First-principles data

MoSO6 (space group Pmn21, No. 31), at 0.5 GPa by DFT-LDA → mean atomic volume 12.4 A^3/atom [experiment: MoSO6 (C2/c) at ambient pressure: volume 14.02 Å³/atom (diffraction)]
Pb6Sn2Se3Te5 (space group Amm2), +1% biaxial strain in the (001) plane by GFN1-xTB (tight binding) → mean atomic volume 27.9 A^3/atom
cubic perovskite LaMnO3 by DFT (PBE) → mean atomic volume 11.9 A^3/atom [experiment: LaMnO3 (Pnma): volume 12.24 Å³/atom (diffraction)]
GeSi2 (space group C2/c, No. 15), under biaxial strain of -1.2% in the (001) plane by Tersoff (force field) → mean atomic volume 20.5 A^3/atom